6H-ZnS in P63mc was studied in PBE, where its volume per atom equals 20.2 Å3/atom. Experimentally, ZnS (4-layer polytype, P63mc) has a volume of 19.81 Å³/atom (diffraction). Within PBEsol, rhombohedral Cr2CN in R-3m (alternating spin-up and spin-down (11-20) planes) is found to have a volume per atom of 8.3 Å3/atom. Within rigid-ion Morse (force field), orthorhombic ordered Ge0.5Si0.5O2 in Cmmm is found to have a volume per atom of 8.9 Å3/atom. rhombohedral Li2TaNbO6 in R3 (3 GPa) was studied in PBEsol, where its volume per atom equals 10.3 Å3/atom. orthorhombic K2EuZnSb2 in Pmc21 was studied in PBE+U, where its volume per atom equals 32.8 Å3/atom. tetragonal Na2Zn2SiSe in P4mm (biaxially strained by +1.5% in the (001) plane) was studied in PBEsol, where its volume per atom equals 20.8 Å3/atom. Within PBEsol, tetragonal SnSi2C3 in I-4m2 (biaxially strained by -1.2% in the (001) plane) is found to have a volume per atom of 11.8 Å3/atom. Within r2SCAN, rhombohedral Sn4GeS3Te2 in R3m is found to have a volume per atom of 27.1 Å3/atom. shandite-type Ni3Sn2S2 in R-3m was studied in vdW-DF2, where its volume per atom equals 19.9 Å3/atom. Experimentally, it has a volume of 16.19 Å³/atom (diffraction). Within SevenNet-0 (machine-learned potential), monoclinic MgPb4S3Se2 in Cm is found to have a volume per atom of 26.5 Å3/atom. Within PET-OMat-S (machine-learned potential), trigonal HfZrVN3 in P3m1 (biaxially strained by -1.6% in the (0001) plane) is found to have a volume per atom of 10.8 Å3/atom. Within SevenNet-l3i5 (machine-learned potential), rhombohedral ScLaBiFeO6 in R3 (uniaxially strained by +0.75% along [0001]) (remark: not the ground state) is found to have a volume per atom of 13.3 Å3/atom. Within r2SCAN, Ruddlesden–Popper Sr3Ir2O7 in Ccce (uniaxially strained by +2% along [100]) is found to have a volume per atom of 13.3 Å3/atom. cubic trinickel aluminide (Ni3Al) in Fm-3m (12 GPa) was studied in LDA, where its volume per atom equals 10.1 Å3/atom. SiC in P63/mmc (at 10 GPa) was studied in WC, where its volume per atom equals 8.2 Å3/atom. When SiC (27-layer polytype, R3m) at ambient pressure is measured, the volume is 10.34 Å³/atom (diffraction). Within PBEsol, rhombohedral Cs2SeBr3I3 in R3m is found to have a volume per atom of 37.7 Å3/atom.